DFT results

r2SCAN predicts that a Li-on-Na substitution (LiNa) in La$_2$NaO$_6$Ru (P2$_1$/c, monoclinic) (1 in 4) (remark: not the ground state) has a ΔE$_{sub}$ of -0.49 eV. LDA predicts that a neutral missing Ni atom (Va$_{\mathrm{Ni}}$) (site 4 of 7) in Ni$_{13}$V$_2$ (P$\bar{1}$, triclinic) (30-atom cell, Ni-rich) (remark: doubtful: it includes the strain energy of another functional's geometry) has an energy of formation of 2.23 eV. HSE12s gives IrNbTiV (110) (F$\bar{4}$3m, cubic) (10.9 Å film) an electronic density of states near the Fermi level (within about 0.2 eV) of 0.641 states/eV per atom. r2SCAN+rVV10 predicts that a two-dimensional crystal of Bi$_2$Ge$_2$S$_5$ (P$\bar{3}$m1, trigonal) (2 layers) has an EA of 5.04 eV. HSE06 predicts that BaCoNd$_2$O$_5$ (Immm, orthorhombic) has a largest atomic spin magnetic moment of 2.816 μB. When it is measured, the ordered moment is 3.08 μB (for Co, 1.5 K, neutron powder diffraction). r2SCAN predicts that the (001) surface of Mg2Pd4Sn3 (C2/m) (9.1 Å film) has an electron work function of 4.79 eV. HSE06 predicts that Al$_3$As$_2$In$_3$N$_4$ (Cm, monoclinic) has an electronic density of states near the Fermi level (within about 0.4 eV) of 0.053 states/eV per atom. PBEsol gives Cu$_4$Pt$_3$ (101) (I4/mmm, tetragonal) (8.2 Å film) a surface energy of 2.14 J m-2.